First-principles data

ordered Ga0.25Al0.75As in #38, Al_Ga (q = 0), 64 atoms per supercell / HSE / theoretical widest gap near the Fermi level 2.056 eV / theoretical gap between filled and empty levels 2.056 eV [experiment: undoped Ga0.25Al0.75As (alloy, F-43m): band gap 2.0 eV (300 K, indirect, Schottky barrier photoresponse)]
AsIn3PSb in #156 / PET-OMAD-S+D3(BJ) (machine-learned potential) (remark: doubtful: the cell and its end members may not have kept one structure) / energy of mixing from In3P2As and In3Sb2As in the P3m1 structure 22.44 meV/atom
orthorhombic GeS, two-dimensional structure, 2-layer / rev-vdW-DF2 / ionization potential 5.10 eV [experiment: GeS (orthorhombic (GeS-type, Pnma)): ionisation energy 5.7 eV (photoemission)]
ZnO in F-43m, (110) surface, 9.8 Å film / GGA-PBE / mean distance to the nearest neighbour 1.946 Å / distance between the film's outermost nuclei 8.166 Å / shortest distance between two atoms 1.872 Å
Ag2S in #96, (100) slab, 4.5 Å slab / r²SCAN / mean distance to the nearest neighbour 2.489 Å / distance between the film's outermost nuclei 2.741 Å / shortest distance between two atoms 2.480 Å
HfNbS4 in #164 / DFT-LDA / density of states within about 0.4 eV of the Fermi level 0.342 states/eV per atom
MoW6 in #12, (110) slab, 13.0 Å slab / PET-OMat-S (machine-learned potential) / surface energy 3.39 J/m²
Sb2Te3 in #166 / PBE+D3(BJ) / lattice constant a 4.274 Å / lattice constant c 29.82 Å / density 6.614 g/cm³ / mean distance to the nearest neighbour 3.035 Å / mean spacing of the layers 9.939 Å [experiment: a = 4.25, c = 30.4 Å (tetradymite type, hexagonal axes), density 6.44 g/cm³ (tetradymite)]
cubic Ag2O in Pn-3m, (111) surface, 10.9 Å film / DFT-LDA / electron affinity 5.01 eV
CTa, (110)-oriented film, about 9 Å thick, with vanadium in place of the outermost tantalum / GGA-PBEsol / density of states within about 0.2 eV of the Fermi level 0.437 states/eV per atom
WSSe in P-3m1, sheet, 4 layers / optB88-vdW / ionization potential 4.71 eV
Ba2CuHgO4 in #123, Hg_i (q = 0), 32 atoms per supercell / GGA-PBE / density of states within about 0.4 eV of the Fermi level 0.095 states/eV per atom
Au2Mn in #139, (001) slab, 17.2 Å slab / MACE-MPA-0 (machine-learned potential) / surface energy 1.06 J/m²
S3Sb2 in #166 / PBE+D3 / formation energy -0.27 eV per atom [experiment: S3Sb2 (amorphous): formation enthalpy -151 kJ/mol, or -0.313 eV/atom (298 K, orange form)]
MoP2 in #36, (010) slab, 22.3 Å slab / revPBE / density of states within about 0.2 eV of the Fermi level 0.213 states/eV per atom
CdInO4Sc in #160, (11-20) slab, 8.7 Å slab / DFT-LDA / electron affinity 4.55 eV
ordered HgSe0.5Te0.5 in #156, Zn_Hg (next to 1 Se and 3 Te), sublattice concentration 1/18 / MACE-MPA-0 (machine-learned potential) / substitution energy -0.74 eV
CuAu-type BiNa, (110) slab, 9.6 Å slab / r²SCAN / mean distance to the nearest neighbour 3.261 Å / distance between the film's outermost nuclei 7.640 Å / shortest distance between two atoms 3.159 Å
BaGeScSi in #38, (010) slab, 8.5 Å slab / GGA-PBE / surface energy 0.95 J/m²
Bi2Te3, Si_Bi in a sheet, 12.5% Si-doped / GGA-PBEsol (remark: doubtful: the moment doesn't fit the electron count, so bands are partly filled on this k-mesh) / net spin moment of the cell 0.778 μB / largest spin moment on one atom 0.103 μB
Al3N8Nb3 in #174 / DFT-LDA / mean electron effective mass 0.83 electron masses
CoFe2Ni in #123 / GGA-PBEsol / density of states within about 0.4 eV of the Fermi level 1.085 states/eV per atom / spin polarisation near the Fermi level -68.89 % / largest spin moment on one atom 2.671 μB
BaS in #194, (11-20) slab, 10.9 Å slab / HSE06@PBE / electron affinity 1.85 eV [experiment: BaS (cubic, Fm-3m): electron affinity 0.84 eV (800 K)]
Ti2N2ClBr, sheet / GGA-PBE (remark: doubtful) / ionization potential 6.20 eV
MnP-type NiSi in #62, (100) slab, 7.8 Å slab / GGA-PBE / surface energy 2.08 J/m²
Ni3Pd in #47, (110) slab, 6.2 Å slab / WC / net magnetic moment 0.64 μB per atom
AlSb, v_Sb (q = 0), 32 atoms per supercell / DFT-LDA (remark: doubtful) / net spin moment of the cell 0.315 μB / largest spin moment on one atom 0.052 μB
InLiO2 in #129, Li_In (q = 0), biaxially strained by +1.5% in the (001) plane (ordered-cell indices), supercell of 32 atoms / PBE+D3(BJ) (remark: doubtful) / net spin moment of the cell 2.001 μB / largest spin moment on one atom 0.570 μB
ZrNbC2 in R-3m, neutral C interstitial, 28-atom cell / LAK / density of states within about 0.4 eV of the Fermi level 0.246 states/eV per atom
Al3Cu in #12 / PET-MAD-S 1.6 (machine-learned potential) / formation energy -0.06 eV per atom
AuCu3Sn4 in #164, (10-10) slab, 3.7 Å slab / PBE+D3(BJ) / work function 4.38 eV
SeS3 in Im-3m / PBEsol+D3(BJ) / formation energy 0.13 eV per atom